DFT results

PBEsol+DMFT run on D03 Fe3Ge, uniaxially strained by -1.2% along [111] finished: maximum long-time d-shell magnetic moment in the paramagnetic phase = 2.404 Bohr magnetons, instantaneous d-shell moment (maximum over sites) = 2.646 Bohr magnetons
PBEsol run on trigonal RbGeAs (space group P3m1) (remark: doubtful: the gap is so narrow that the bands may be inverted) finished: hole conductivity effective mass (directional harmonic mean) = 0.196 m_e
SevenNet-l3i5 (machine-learned potential) run on tetragonal Ca4CoCuAg2N2 (space group I4/mmm) (remark: without LO-TO splitting) finished: highest-frequency Γ mode without LO–TO splitting = 762 cm-1
r2SCAN run on orthorhombic K2PtSe2 (space group Immm) finished: mean atomic volume = 27.1 Å³/atom
SevenNet-0 (machine-learned potential) run on rhombohedral Mg2Cd5Se2Te5 (space group R3m) (remark: without LO-TO splitting) finished: highest-frequency Γ mode without LO–TO splitting = 267 cm-1
r²SCAN+rVV10 run on Sn2TaS3Te3 (space group P3m1) finished: formation energy per atom = -0.42 eV atom⁻¹
DD-r²SCANH+SOC run on monoclinic Ga2BAlN3As (space group Pm) finished: calculated min. direct gap = 1.346 eV
MACE-MPA-0 (machine-learned potential) run on Rb2VCl3F (space group Immm) (remark: not the ground state) finished: mean atomic volume = 26.6 Å³/atom
LC-ωPBE run on alpha-Al4SiC4, uniaxial [11-20] strain of +2.25%, laterally clamped finished: calculated min. direct gap = 7.515 eV; vs observed: unstrained Al4SiC4 (hexagonal wurtzite-type Al4SiC4, P63mc): smallest direct gap 3.2 eV (phase modulated spectroscopic ellipsometry)
r2SCAN run on tetragonal Co2GeS4 (space group I-42m) finished: magnetization M = 0.00 μB per atom
r2SCAN run on Ga3AlSbAs3 (space group Amm2) finished: hole conductivity effective mass (directional harmonic mean) = 0.129 m_e
r2SCAN run on IrPtRu2Ni4Si4 (space group I4mm) (remark: doubtful: the cells may be in different spin or electronic states, so their differences needn't come from the stated change) finished: mean atomic volume = 12.3 Å³/atom
r2SCAN run on Ti2ZrVGe2 (space group P-4m2) finished: calculated electronic band gap = 0.00 eV
r2SCAN run on monoclinic Ag2CdSnS4 (space group Pm) finished: a = 6.779 Å, lattice parameter b = 4.024 Å, cell parameter along the c axis = 7.279 Å, crystallographic density D_x = 4.809 g/cc, average distance from each atom to its closest neighbor = 2.447 Å, lattice angle β of the conventional cell = 90.60 deg; vs observed: Ag2CdSnS4 (orthorhombic): density 4.9521 g/cm³ (X-ray density)
PBEsol run on orthorhombic Cd2HgS2Te (space group Imm2) finished: bulk modulus K = 53 GPa
vdW-DF-cx run on trigonal SnBi4S7 (space group P-3m1) finished: formation energy per atom = -0.62 eV atom⁻¹
LDA run on tetragonal Ti4N5 (space group I4/m) finished: formation energy per atom = -1.99 eV atom⁻¹
PBEsol run on tetragonal In5As4Sb (space group I-4m2), uniaxially strained by +2.4% along [001] finished: mean atomic volume = 29.6 Å³/atom
r2SCAN run on tetragonal ScHf2Ir3 (space group P4/mmm) finished: formation energy per atom = -1.03 eV atom⁻¹
rev-vdW-DF2 run on rhombohedral BSe (space group R-3m) finished: softest optical mode frequency at q = 0 (negative if unstable) = 126.7 cm-1
MACE-MPA-0 (machine-learned potential) run on tetragonal TiPt3In2 (space group P4/mmm) (remark: doubtful: it relaxed to a cell whose proportions differ from the given one's by over 8%) finished: softest optical mode frequency at q = 0 (negative if unstable) = 54.38 cm-1
CHGNet 0.3.0 (machine-learned potential) run on ZnVAlO4 (space group Imma) finished: bulk modulus K = 142 GPa
MACE-MPA-0 (machine-learned potential) run on monoclinic Au2InSn (space group Pm) finished: mean atomic volume = 22.3 Å³/atom
PBEsol run on cubic Sr2AgZn (space group Fm-3m) finished: formation energy per atom = -0.17 eV atom⁻¹
HSE06 run on trigonal HgGeS (space group P3m1) finished: calculated electronic band gap = 0.00 eV
HSE06 run on Pd3PtIn4 (space group Pm) finished: mean atomic volume = 18.2 Å³/atom
r²SCAN+rVV10 run on PbCdS2 (space group Amm2) finished: formation energy per atom = -0.60 eV atom⁻¹
PBEsol run on rhombohedral LaGaF6 (space group R-3) finished: low-frequency dielectric constant = 6.8
r2SCAN run on orthorhombic W2RuNi (space group Pmm2), uniaxially strained by +2% along [001] finished: a = 2.734 Å, lattice parameter b = 4.314 Å, cell parameter along the c axis = 4.773 Å, crystallographic density D_x = 15.56 g/cc, average distance from each atom to its closest neighbor = 2.655 Å, distance from tungsten to the closest atom in its first coordination shell = 2.638 Å
LDA run on rhombohedral Ti2Ni2GeSi (space group R3m), with the lattice vectors of Ti2Pt2GeSi finished: calculated min. direct gap = 0.949 eV
HISS run on trigonal InGa5P5Sb (space group P3m1) finished: electron effective mass m* = 0.20 m_e
PBEsol run on trigonal Zr2Te (space group P-3m1) finished: formation energy per atom = -0.49 eV atom⁻¹